Simulation summary

Measurements on BN (hexagonal (layered), P63/mmc) find a smallest direct gap of 6.42 eV (film, 300 K, photocurrent excitation spectroscopy).
Task: estimate the GW (G0W0@HSE06) result for BN [Fmm2] (at 1 GPa).
Answer: calculated minimum vertical band gap 6.880 eV

Task: estimate the DFT (PBEsol) result for tetragonal Al5 As6 Ga1 [#115] (in the GaAl5P6 lattice).
Answer: calculated minimum vertical band gap 1.102 eV

Q: What does r²SCAN0 give for monoclinic O8 Sc3 Y1 [#8] (biaxially strained by +1.6% in the (010) plane, cell otherwise fixed)?
A: The calculated minimum vertical band gap is 6.515 eV.

Q: What does GLLB-SC give for tetragonal SiS2 [I-42d]?
A: The calculated minimum vertical band gap is 5.418 eV.

Q: What does revTPSS give for tetragonal Hf1 Mg1 N2 [#141] (under uniaxial strain of +1.2% in the [100] direction)?
A: The calculated minimum vertical band gap is 0.715 eV.

Q: What does r²SCAN+D4 give for tetragonal Cd1 H5 Rb3 [#140] (+2.4% isotropic strain within the (001) plane)?
A: The calculated minimum vertical band gap is 3.664 eV.

Task: estimate the r2SCAN meta-GGA result for YAlO3 [R-3c] (+1.2% biaxial strain in the (0001) plane).
Answer: calculated minimum vertical band gap 5.592 eV

Q: What does r2SCAN meta-GGA give for chalcopyrite CuBSe2 (+0.5% isotropic strain within the (001) plane)?
A: The calculated minimum vertical band gap is 1.677 eV.

Task: estimate the r²SCANh result for cubic Al1 H6 Na1 Sr1 [#216] (under +4.5% shear between [001] and [110]).
Answer: calculated minimum vertical band gap 3.800 eV, strain energy per atom 1.890 meV/atom and shear stress τ 1.199 GPa

Task: estimate the PBEsol0 result for orthorhombic B3 N1 P2 [#44] (under uniaxial strain of -1.5% in the [010] direction).
Answer: calculated minimum vertical band gap 2.691 eV

Q: What does TPSSh give for trigonal Al5 As5 Ga1 Sb1 [#156] (biaxially strained by -4.5% in the (0001) plane, cell otherwise fixed)?
A: The calculated minimum vertical band gap is 1.127 eV, the strain energy per atom is 57.75 meV/atom and the avg. in-plane stress (+ = tension) is -9.292 GPa.

As measured, ScNbO4 (P2/c) has an optical gap of 4.8 eV (from a fit with excitons, not a Tauc plot, at room temperature, by diffuse reflectance, on a powder).
Q: What does HSE06 hybrid DFT give for wolframite-type ScNbO4 [#13] (uniaxially strained by +2% along [001], zero transverse strain)?
A: The calculated minimum vertical band gap is 5.075 eV, the strain energy per atom is 4.508 meV/atom and the σ_uniaxial (tensile > 0) is 6.200 GPa.

Q: What does HSE06 hybrid DFT give for SrYAgTe3 [Cmcm]?
A: The calculated minimum vertical band gap is 1.706 eV.

Task: estimate the DFT-LDA result for tetragonal Br4 Li2 Zn1 [#111].
Answer: calculated minimum vertical band gap 3.375 eV

Q: What does r²SCAN+rVV10 give for trigonal S2 Se2 Sn1 Ti1 [#156]?
A: The calculated minimum vertical band gap is 0.334 eV.

Q: What does DFT-LDA give for monoclinic Ca1 O16 W4 Zn3 [#3]?
A: The calculated minimum vertical band gap is 3.128 eV.

Task: estimate the evGW0@r²SCAN result for PbNb2O6 [C2/m].
Answer: calculated minimum vertical band gap 4.728 eV

Task: estimate the r2SCAN meta-GGA result for KNa2BiBr6 [R3] (-0.8% biaxial strain in the (0001) plane).
Answer: calculated minimum vertical band gap 4.092 eV

Task: estimate the r2SCAN meta-GGA result for KLiSnS2 [C2/m].
Answer: calculated minimum vertical band gap 2.022 eV

Q: What does AM05 give for trigonal Hf1 Lu1 O6 Sb1 [#149]?
A: The calculated minimum vertical band gap is 3.256 eV.

Task: estimate the DD-r²SCANH result for monoclinic ordered In0.25Ga0.25Al0.5P [#8].
Answer: calculated minimum vertical band gap 2.714 eV

Task: estimate the HISS+SOC result for K2CdSnS4 [I-4] (at 1 GPa).
Answer: calculated minimum vertical band gap 3.376 eV

Task: estimate the HSE06 hybrid DFT result for triclinic As1 Ga6 P3 Sb2 [#1].
Answer: calculated minimum vertical band gap 1.319 eV

Task: estimate the HSE06 hybrid DFT result for AcAg2BS4 [I222] (remark: doubtful).
Answer: calculated minimum vertical band gap 1.533 eV

As measured, Cu2GeSe3 (Cc) has a band gap of 0.81 eV (300 K, optical absorption edge).
Task: estimate the DFT-LDA result for Cu2GeSe3 [Cc] (remark: doubtful: the gap is so narrow that the bands may be crossed or inverted).
Answer: calculated minimum vertical band gap 0.100 eV

Task: estimate the DFT (PBEsol) result for monoclinic Na2 O3 Ti1 [#15].
Answer: calculated minimum vertical band gap 3.799 eV

Q: What does HSE06 hybrid DFT give for Ga2Al5As4Sb3 [R3m]?
A: The calculated minimum vertical band gap is 0.543 eV and the hole conductivity effective mass (directional harmonic mean) is 0.220 m_0.

Q: What does N12-SX give for tetragonal C1 Si5 [#119] (+2.25% isotropic strain within the (001) plane) (remark: doubtful)?
A: The calculated minimum vertical band gap is 0.227 eV.

Task: estimate the DFT (PBEsol) result for MgZnGeSe4 [I-4].
Answer: calculated minimum vertical band gap 1.785 eV

Q: What does HSE06 hybrid DFT give for Ba4Ge3O10 [I4/mmm] (+1.5% uniaxial strain along [110], other dimensions held)?
A: The calculated minimum vertical band gap is 2.120 eV, the strain energy per atom is 2.589 meV/atom and the σ_uniaxial (tensile > 0) is 4.159 GPa.

Q: What does optB86b-vdW give for PbSnSSe [R3m] (remark: doubtful: the gap is so narrow that the bands may be crossed or inverted)?
A: The calculated minimum vertical band gap is 0.103 eV.

Q: What does rSCAN give for rhombohedral In1 O6 Sc3 [#148]?
A: The calculated minimum vertical band gap is 4.818 eV.